DFT results

crystal, symmetry, system, theory, remark, result, expt.
tetragonal AuInTe2 (001), #121, t_film = 13.8 Å, HSEsol, -, computed min. direct gap 2.107 eV, -
Au3TaS4, P-43m, -, DFT (PBEsol), -, computed band gap 0.44 eV, -
NiV2Se4, -, "slab model of the (010) surface, about 8 Å thick, with sulfur in place of the outermost selenium", DFT (r2SCAN), doubtful, work function Φ 5.43 eV, -
wurtzite InP, P63mc, -, PET-OMat-S+D3(BJ) (machine-learned potential), -, Hill shear modulus 31.13 GPa; VRH Young's modulus 80.28 GPa; single-crystal elastic constant C11 107.6 GPa; single-crystal elastic constant C12 48.21 GPa; single-crystal elastic constant C13 32.87 GPa; single-crystal elastic constant C33 129.1 GPa, "InP (F-43m): shear modulus 34.3 GPa (isotropic average of measured elastic constants); InP (zincblende, F-43m): Young's modulus 93.8 GPa (isotropic polycrystal average)"